First-principles data

## MnZnCo<sub>2</sub>Se<sub>4</sub> [P-42m]
v2-sregTM results
net moment: 1.28 μB/atom

## Cu<sub>2</sub>Ge<sub>3</sub>O<sub>8</sub> [C2/m]
SOGGA results
remark: not the ground state
net moment: 0.15 μB/atom

## copper(II) selenite [P-1], 4 GPa
rVV10 results
remark: not the ground state
net moment: 0.20 μB/atom
measured: CuSeO3 (Pnma) at ambient pressure: saturation moment per atom = 0.16 μB (powder, SQUID magnetometry in 1 T)

## Mn5As [Cmmm], on the lattice of Co5As
DFT (PBEsol) results
remark: doubtful
net moment: 0.45 μB/atom

## Ti<sub>3</sub>Mn<sub>2</sub>Fe [P4/mmm], +3% (001) biaxial strain, out-of-plane dimension fixed
LDA (VWN) results
net moment: 0.17 μB/atom

## ZrCo<sub>3</sub>B [Pm-3m], fixed ZrRh<sub>3</sub>B cell
hybrid DFT (HSE06) results
net moment: 0.90 μB/atom

## CrAlS3 [Cmc21], on the lattice of CrAlSe3
DFT (LDA) results
net moment: 0.60 μB/atom

## TaMoS<sub>3</sub>Te [P3m1], (0001) in-plane biaxial strain of -1%
r2SCAN+rVV10 results
remark: doubtful: a missing or small moment may come from starting with too little spin, or none
net moment: 0.00 μB/atom